Computed values

[r2SCAN+rVV10] CaGa2I6 (R3): slope of Eg versus pressure = -108 meV/GPa, calculated V(dE_g/dV) = 1.16 eV, calculated volume deformation potential of the minimum direct band gap = 0.55 eV, bulk modulus B = 10.7 GPa
[DFT (r2SCAN)] NaC3O3N3H3Cl (P63/mmc): slope of Eg versus pressure = -3.2 meV/GPa, calculated V(dE_g/dV) = 0.09 eV, calculated volume deformation potential of the minimum direct band gap = -0.11 eV, bulk modulus B = 27.1 GPa
[r2SCAN+rVV10] C9H11AlO2Se (P-1): slope of Eg versus pressure = -188 meV/GPa, calculated V(dE_g/dV) = 1.86 eV, calculated volume deformation potential of the minimum direct band gap = 1.40 eV, bulk modulus B = 9.9 GPa
[r2SCAN+rVV10] Br2O2Pb3 (Pnma): slope of Eg versus pressure = -95.8 meV/GPa, calculated V(dE_g/dV) = 2.59 eV, calculated volume deformation potential of the minimum direct band gap = 2.44 eV, bulk modulus B = 27.0 GPa
[DFT (r2SCAN)] cubic AlF3: slope of Eg versus pressure = 53.8 meV/GPa, calculated V(dE_g/dV) = -7.33 eV, calculated volume deformation potential of the minimum direct band gap = -8.25 eV, bulk modulus B = 136 GPa; vs measured: AlF3 (R-3c): bulk modulus = 53.06 GPa (powder, 295 K, diamond-anvil X-ray diffraction)
[r2SCAN+rVV10] huangite Al6CaH12O28S4: slope of Eg versus pressure = 73.2 meV/GPa, calculated V(dE_g/dV) = -4.70 eV, bulk modulus B = 64.2 GPa
[DFT (r2SCAN)] K4O19S4V2 (P-1): slope of Eg versus pressure = 12.0 meV/GPa, calculated V(dE_g/dV) = -0.27 eV, calculated volume deformation potential of the minimum direct band gap = -0.31 eV, bulk modulus B = 22.5 GPa
[r2SCAN+rVV10] SrMgSe2 (R-3m): slope of Eg versus pressure = -48.7 meV/GPa, calculated V(dE_g/dV) = 2.71 eV, calculated volume deformation potential of the minimum direct band gap = -4.96 eV, bulk modulus B = 55.6 GPa
[r2SCAN+rVV10] C10H8Br2Fe (P2_1): slope of Eg versus pressure = 6.6 meV/GPa, calculated V(dE_g/dV) = -0.08 eV, calculated volume deformation potential of the minimum direct band gap = -0.28 eV, bulk modulus B = 11.5 GPa
[r2SCAN+U] Ca2TaMoO6 (P21/m): slope of Eg versus pressure = -12.6 meV/GPa, calculated V(dE_g/dV) = 2.15 eV, logarithmic derivative of the magnetic moment with respect to volume = 0.22, bulk modulus B = 171 GPa
[r2SCAN+rVV10] C14H22I2N2O4PtS2 (P-1): slope of Eg versus pressure = -6.4 meV/GPa, calculated V(dE_g/dV) = 0.07 eV, calculated volume deformation potential of the minimum direct band gap = 0.04 eV, bulk modulus B = 11.3 GPa
[r2SCAN+rVV10] InS2Y (R3m): slope of Eg versus pressure = -125 meV/GPa, calculated V(dE_g/dV) = 5.51 eV, calculated volume deformation potential of the minimum direct band gap = 5.12 eV, bulk modulus B = 44.1 GPa
[DFT (r2SCAN)] BiLaO6Sr2 (C2/m): slope of Eg versus pressure = 43.5 meV/GPa, calculated V(dE_g/dV) = -5.06 eV, calculated volume deformation potential of the minimum direct band gap = -6.42 eV, bulk modulus B = 116 GPa
[r2SCAN+rVV10] C9H14CdKN3O10 (P-1): slope of Eg versus pressure = -2.5 meV/GPa, calculated V(dE_g/dV) = 0.05 eV, calculated volume deformation potential of the minimum direct band gap = 0.19 eV, bulk modulus B = 19.9 GPa
[r2SCAN+U] MoNb3O24P6 (R3): slope of Eg versus pressure = 19.0 meV/GPa, calculated V(dE_g/dV) = -1.16 eV, calculated volume deformation potential of the minimum direct band gap = -1.12 eV, logarithmic derivative of the magnetic moment with respect to volume = -0.01, bulk modulus B = 61.1 GPa
[r2SCAN+U] Ba2Cr2F11Y (P3_2): slope of Eg versus pressure = -3.5 meV/GPa, calculated V(dE_g/dV) = 0.22 eV, calculated volume deformation potential of the minimum direct band gap = 0.21 eV, logarithmic derivative of the magnetic moment with respect to volume = 0.01, bulk modulus B = 61.8 GPa
[r2SCAN+rVV10] C2H10Ga2Ge4N2O12 (P-1): slope of Eg versus pressure = 36.8 meV/GPa, calculated V(dE_g/dV) = -1.43 eV, bulk modulus B = 38.7 GPa
[DFT (r2SCAN)] BiGeO6Sb (P-31c): slope of Eg versus pressure = 13.2 meV/GPa, calculated V(dE_g/dV) = -2.02 eV, calculated volume deformation potential of the minimum direct band gap = -2.02 eV, bulk modulus B = 152 GPa
[r2SCAN+U] MnO8P2W (P2_1/m): slope of Eg versus pressure = -5.9 meV/GPa, calculated V(dE_g/dV) = 0.30 eV, calculated volume deformation potential of the minimum direct band gap = 0.05 eV, logarithmic derivative of the magnetic moment with respect to volume = 0.04, bulk modulus B = 50.4 GPa
[DFT (r2SCAN)] Cu2S3Si (Fdd2): slope of Eg versus pressure = 58.6 meV/GPa, calculated V(dE_g/dV) = -5.17 eV, calculated volume deformation potential of the minimum direct band gap = -5.17 eV, bulk modulus B = 88.3 GPa
[r2SCAN+U] MnO6Sm2Ti (P2_1/c) (remark: 4f levels left out; 4f moments left out): slope of Eg versus pressure = -35.0 meV/GPa, calculated V(dE_g/dV) = 6.06 eV, calculated volume deformation potential of the minimum direct band gap = 5.69 eV, logarithmic derivative of the magnetic moment with respect to volume = 0.07, bulk modulus B = 173 GPa
[DFT (r2SCAN)] N3Na3W (Cc): slope of Eg versus pressure = 39.1 meV/GPa, calculated V(dE_g/dV) = -2.25 eV, calculated volume deformation potential of the minimum direct band gap = -2.25 eV, bulk modulus B = 57.7 GPa
[DFT (r2SCAN)] chalcopyrite P2SnZn: slope of Eg versus pressure = 69.7 meV/GPa, calculated V(dE_g/dV) = -5.14 eV, calculated volume deformation potential of the minimum direct band gap = -5.14 eV, bulk modulus B = 73.7 GPa; vs measured: pressure slope of the gap = 75 meV/GPa (chalcopyrite, 300 K, absorption), bulk modulus = 69.4 GPa (chalcopyrite, 298 K)
[r2SCAN+rVV10] PS3Te (P2_1/c): slope of Eg versus pressure = -295 meV/GPa, calculated V(dE_g/dV) = 3.41 eV, calculated volume deformation potential of the minimum direct band gap = 1.90 eV, bulk modulus B = 11.5 GPa
[r2SCAN+U] O7V2Y2 (P-1): slope of Eg versus pressure = -28.0 meV/GPa, calculated V(dE_g/dV) = 3.12 eV, calculated volume deformation potential of the minimum direct band gap = 2.92 eV, logarithmic derivative of the magnetic moment with respect to volume = -0.38, bulk modulus B = 111 GPa
[DFT (r2SCAN)] Pd2Se3Tl (P-3m1): slope of Eg versus pressure = -308 meV/GPa, calculated V(dE_g/dV) = 7.53 eV, calculated volume deformation potential of the minimum direct band gap = 3.66 eV, bulk modulus B = 24.5 GPa
[DFT (r2SCAN)] MnP4 (Cc): slope of Eg versus pressure = 13.2 meV/GPa, calculated V(dE_g/dV) = -1.88 eV, calculated volume deformation potential of the minimum direct band gap = -1.88 eV, bulk modulus B = 143 GPa
[r2SCAN+rVV10] BeTe2Zn (Pmn2_1): slope of Eg versus pressure = -47.3 meV/GPa, calculated V(dE_g/dV) = 2.65 eV, calculated volume deformation potential of the minimum direct band gap = 2.65 eV, bulk modulus B = 56.2 GPa
[r2SCAN+rVV10] AuClF3P (Pnma): slope of Eg versus pressure = -195 meV/GPa, calculated V(dE_g/dV) = 2.98 eV, calculated volume deformation potential of the minimum direct band gap = 2.61 eV, bulk modulus B = 15.3 GPa
[DFT (r2SCAN)] CsF7Xe (P2_13): slope of Eg versus pressure = -18.9 meV/GPa, calculated V(dE_g/dV) = 0.30 eV, calculated volume deformation potential of the minimum direct band gap = 0.23 eV, bulk modulus B = 16.1 GPa
[r2SCAN+rVV10] C22H10Br2F4 (P-1): slope of Eg versus pressure = -74.7 meV/GPa, calculated V(dE_g/dV) = 0.84 eV, calculated volume deformation potential of the minimum direct band gap = 0.84 eV, bulk modulus B = 11.2 GPa
[r2SCAN+rVV10] CF3LiO3S (P2_1/c): slope of Eg versus pressure = 120 meV/GPa, calculated V(dE_g/dV) = -2.05 eV, calculated volume deformation potential of the minimum direct band gap = -2.08 eV, bulk modulus B = 17.2 GPa